Simulation summary

According to SevenNet-l3i5+D3(BJ) (machine-learned potential), Na3AgO (Pm-3m) has a volume of 20.1 Å³/atom.
At the MACE-MPA-0 (machine-learned potential) level, TiSnSi2O8 (P3) shows a volume of 19.5 Å³/atom.
According to SevenNet-l3i5 (machine-learned potential), LiMg2Pt (Fm-3m) has a volume of 16.7 Å³/atom.
At the PBE+D3(BJ) level, ordered InSe0.75S0.25 (C2/m) shows a volume of 28.5 Å³/atom.
According to SevenNet-l3i5 (machine-learned potential), SnGe3Se2Te2 (Pm) has a volume of 27.5 Å³/atom.
According to PBEsol, Li4Au2GaAs (Cm) has a volume of 14.7 Å³/atom.
At the SevenNet-l3i5+D3(BJ) (machine-learned potential) level, Ge2SnSi3N8 (Pm) shows a volume of 11.9 Å³/atom.
At the PET-OMat-S (machine-learned potential) level, In3Al2P4As (R3m) shows a volume of 24.6 Å³/atom.
At the SevenNet-l3i5 (machine-learned potential) level, ordered In0.5Al1.5O3 (R3) shows a volume of 9.7 Å³/atom.
According to rev-vdW-DF2, Mg3PbO4 (I4mm) has a volume of 17.2 Å³/atom.
In experiments on CsCdBr3 (P63mc), the volume is 34.87 Å³/atom (293 K, diffraction). At the PBE level, hexagonal CsCdBr3 shows a volume of 36.6 Å³/atom.
According to MACE-MPA-0 (machine-learned potential), HgZrS3 (R-3c) has a volume of 23.4 Å³/atom.